Computed values

Within r2SCAN+rVV10, Ge2SSe in Pmn21 (+0.8% biaxial strain in the (010) plane) is found to have a lattice constant a of 3.735 Å, a lattice constant b of 10.70 Å, a lattice constant c of 4.521 Å, a density of 4.713 g/cm³, a mean distance to the nearest neighbour of 2.483 Å and a shortest distance from S to its first shell of neighbours of 2.423 Å.

Within LDA, UAl$_3$ (uranium trialuminide) in Pm$\bar{3}$m, no. 221 (+2.25% uniaxial deformation along [001]) (remark: not the ground state; doubtful) is found to have a mean Fermi velocity of 1.960 10⁵ m/s.

Within HSE, BaYb2NiO5 in Immm (+1.5% uniaxial strain along [001]) is found to have a volume of 13.1 Å³/atom. Measurements on unstrained BaYb2NiO5 (Immm) find a volume of 13.11 Å³/atom (diffraction).

Ru$_8$Co in I4/mmm, no. 139 (lattice fixed to that of Fe$_8$Co) was studied in r²SCAN, where its magnetic moment equals 0.48 μB/atom.

Rb2HgSnSe4 in I-42m was studied in HSE, where its calculated band gap equals 2.45 eV.

Within HSE12, NbMoSe4 in Pmma (remark: doubtful: it includes the strain energy of another functional's geometry) is found to have an energy relative to the Pmmn order of 0.186 meV/atom.

Within HSE, AlGa5N5As in P3m1 (at 6 GPa) is found to have a density of states within about 0.4 eV of the Fermi level of 0.058 states/eV per atom.

Within r²SCAN, Y$_4$BSeS$_2$ in Imma, no. 74 (Imma atomic arrangement with 46% mixed pairs) is found to have a formation energy of -1.83 eV/atom.